Simulation summary

- hexagonal calcium disilicide (P6/mmm), at the lattice parameters of BaSi$_2$: DFT-PBEsol (remark: doubtful) mean Fermi velocity 7.484 10⁵ m/s
- hexagonal silicon carbide (P6$_3$mc), under biaxial strain of +1% in the (0001) plane: LAK mean electron mass 0.49 m_e; vs experimental value: unstrained SiC (α, wurtzite, P63mc): electron mass 0.6 m_e
- cubic Li$_2$AuSn (F$\bar{4}$3m): DFT-r2SCAN lattice constant a 6.475 Å, density 8.063 g/cm³, mean distance to the nearest neighbour 2.804 Å, shortest distance from Au to its first shell of neighbours 2.804 Å, longest distance from Au to its first shell of neighbours 2.804 Å; vs experimental value: a = 6.438 Å (diffraction)
- tetragonal TiWNi$_2$ (P4/mmm): PET-OMat-S (machine-learned potential) bulk modulus 191 GPa
- trigonal InAlN$_2$ (P3m1): DFT-r2SCAN density 5.450 g/cm³, mean distance to the nearest neighbour 1.951 Å, lattice constant a 3.309 Å, lattice constant c 5.457 Å, mean distance from the N site to its 4 nearest neighbours 2.037 Å
- ScIrSi3 (I4mm), +4.5% uniaxial strain along [110], other dimensions held: DFT-PBE density of states within about 0.2 eV of the Fermi level 0.310 states/eV per atom, energy relative to the unstrained cell 15.88 meV/atom, uniaxial stress, positive in tension 6.689 GPa
- AlN (F-43m): DFT-HSE06 calculated band gap 4.57 eV; vs experimental value: band gap 5.34 eV (zincblende)
- monoclinic RuPtGeSi (P2$_1$): DFT-r2SCAN mean distance from the Pt site to its 13 nearest neighbours 2.771 Å
- hexagonal Y$_2$MnCoO$_6$ (P$\bar{6}$m2), under biaxial strain of +2% in the (11$\bar{2}$0) plane: DFT-PBEsol (remark: not the ground state) density of states within about 0.2 eV of the Fermi level 0.421 states/eV per atom, spin polarisation near the Fermi level -68.80 %, largest spin moment on one atom 3.042 μB, energy relative to the unstrained cell 7.690 meV/atom, mean in-plane stress, positive in tension 5.134 GPa
- hexagonal-diamond Ge (P63/mmc), +3.6% biaxial strain in the (0001) plane, other dimensions held: DFT (LDA) (remark: without LO-TO splitting) top optical phonon 283 cm-1; vs experimental value: unstrained Ge (4-layer polytype, P63/mmc): highest zone-centre phonon 299 cm⁻¹ (powder, Raman)
- orthorhombic ZrSi$_2$O$_6$ (C222), under biaxial strain of -4.5% in the (100) plane: DFT-PBEsol mean electron mass 0.63 m_e
- rhombohedral Ag$_2$TaSbO$_6$ (R$\bar{3}$), +5.4% [1$\bar{1}$00]/[0001] shear strain: DFT-PBE mean distance to the nearest neighbour 2.083 Å, shortest distance from Sb to its first shell of neighbours 1.993 Å, longest distance from Sb to its first shell of neighbours 2.050 Å
- Cd2HgS2Se (P3m1), +1.6% biaxial strain in the (0001) plane: PBE+D3(BJ) (remark: without LO-TO splitting) top optical phonon 280 cm-1
- SiSn (F-43m), +2% uniaxial strain along [111], other dimensions held: DFT-PBE lowest optical phonon at the zone centre (negative if imaginary) 322.8 cm⁻¹
- tetragonal TaNbRu$_2$ (P4/mmm): DFT (LDA) density of states within about 0.2 eV of the Fermi level 0.890 states/eV per atom
- hexagonal TaVN$_2$ (P$\bar{6}$m2), under biaxial strain of +1.2% in the (10$\bar{1}$0) plane: DFT-PBE volume 10.1 Å³/atom
- rhombohedral SbY$_3$O$_6$ (R3): DFT-PBEsol density 5.567 g/cm³, mean distance to the nearest neighbour 2.210 Å, lattice constant a 5.840 Å, lattice constant c 14.68 Å, mean distance from the Y site to its 6 nearest neighbours 2.277 Å
- tetragonal SnSi$_5$ (I$\bar{4}$m2), at the lattice parameters of GeSi$_5$: DFT-PBEsol elastic constant C44 60.12 GPa
- orthorhombic Al$_4$PAs$_3$ (Pmm2): DFT-r2SCAN shear modulus (Hill average) 46.93 GPa, Young's modulus (Hill average) 117.8 GPa, Poisson's ratio (Hill average) 0.255, Vickers hardness (empirical estimate) 7.087 GPa, longitudinal speed of sound in a polycrystal 6.483 km/s
- hexagonal zirconium carbide (P6$_3$mc), under biaxial strain of -2% in the (0001) plane: DFT-PBEsol hole mass (harmonic mean over directions) 1.008 m_e, energy relative to the unstrained cell 6.336 meV/atom, mean in-plane stress, positive in tension -3.298 GPa
- Pb2ZrGeO6 (Amm2): DFT-PBEsol longest distance from Pb to its first shell of neighbours 2.657 Å
- CoAl (R-3m), spins alternating (10-11) planes: DFT-PBE volume 12.2 Å³/atom
- CdHgSSe (R3m), +0.8% uniaxial strain along [0001]: PET-OMAD-S (machine-learned potential) lowest optical phonon at the zone centre (negative if imaginary) 25.14 cm⁻¹
- KScTi2O6 (I-42m): DFT-PBEsol calculated band gap 2.03 eV